Calculated properties

SevenNet-0 (machine-learned potential) gives rocksalt lead telluride in Fm-3m, cubic an atomic volume of 35.4 Å³/atom. In experiments on it, the volume is 33.90 Å³/atom (diffraction).
PBE predicts that triclinic Na4TeO5 in P-1, triclinic has an atomic volume of 12.8 Å³/atom. As measured, it has a volume of 11.88 Å³/atom (diffraction).
PBE gives the (100) surface plane of tetragonal La2NiS4 in I4/mmm, tetragonal (4.7 Å film) a N(E) within ~0.2 eV of EF of 0.654 states/eV per atom, a DOS spin polarization near EF of -31.82 % and a largest local spin magnetic moment μ_spin of 0.310 Bohr magnetons.
PET-OMat-S (machine-learned potential) gives the (11-20) surface plane of hexagonal NiFe in P-6m2, hexagonal (6.2 Å film) a specific surface energy of 2.41 J/m².
MACE-MPA-0 (machine-learned potential) gives the (11-20) surface plane of rhombohedral BAlAsSb in R3m, rhombohedral (5.8 Å film) (remark: doubtful: this method may have relaxed the cell to another structure than the given one) a specific surface energy of 0.46 J/m².
LDA predicts that the (100) surface of Co2NiSi6 in I4/mmm (5.6 Å film) (remark: doubtful: it includes the strain energy of another functional's geometry) has a specific surface energy of 1.97 J/m².
PET-OMat-S (machine-learned potential) gives the (001) surface plane of tetragonal ScInN2 in I41/amd, tetragonal (6.8 Å film) a specific surface energy of 0.91 J/m².
PBEsol gives the (100) surface plane of monoclinic ZrTiGe2Si2 in C2, monoclinic (4.4 Å film) a N(E) within ~0.2 eV of EF of 0.599 states/eV per atom.
PBEsol gives the (100) surface of VS in Pnma (5.8 Å film) (remark: doubtful: it includes the strain energy of another functional's geometry) a specific surface energy of 1.39 J/m².
PBE+D3(BJ) gives a 2D form of trigonal MoSeTe in P-3m1, trigonal (4 layers) a conduction band minimum below the vacuum level of 3.69 eV.
PBEsol gives a neutral beryllium-site vacancy in cubic Be4NiSi in F-43m, cubic (24-atom cell) (remark: doubtful) a N(E) within ~0.4 eV of EF of 0.262 states/eV per atom.
r²SCAN gives the (100) surface plane of monoclinic ZrTa5C6 in C2/m, monoclinic (14.4 Å film) an E_vac − EF of 4.05 eV.